| crystal | symmetry | case | functional | remark | result | experiment |
|---|---|---|---|---|---|---|
| Ba6Al3InO12 | Amm2 | - | DFT (PBEsol) | doubtful: the cell and its end members may not have kept one structure | mixing energy relative to Ba3In2O6 and Ba3Al2O6 in the I4/mmm structure 3.884 meV atom⁻¹ | - |
| Ti5Ge3 | P63/mcm | Co(Ge), 1 in every 12 substituted | DFT (r2SCAN) | - | mean density of states in a window of roughly ±0.4 eV centred on EF 0.745 states/eV per atom | - |
| La2AlSi | P21/m | (010) facet, 12.2-Å-thick slab | DFT (PBEsol) | - | WF 2.98 eV | - |
| auricupride (AuCu3) | - | Si(Cu), 1 in every 24 substituted | hybrid DFT (HSE06) | - | mean density of states in a window of roughly ±0.4 eV centred on EF 0.233 states/eV per atom | - |
| Sc4Ga2O | - | (100) film, about 8 Å thick (on the ordered crystal's own axes), with Y for the outermost Sc | DFT (r2SCAN) | - | WF 3.13 eV | - |
| Ir3Pt | P4/mmm | - | BEEF-vdW | - | mean density of states in a window of roughly ±0.4 eV centred on EF 1.163 states/eV per atom | - |
| AgS2 | Cc | - | SCAN0 | - | calculated width of the largest electronic gap close to EF 3.507 eV; calculated gap between the highest occupied and lowest unoccupied levels 3.507 eV | - |
| kesterite-type copper zinc silicon sulfide | - | - | DFT (r2SCAN) | - | average volume per atom 17.9 Å³ per atom | Cu2ZnSiS4 (Pmn21): volume = 18.26 Å³/atom (296 K, diffraction) |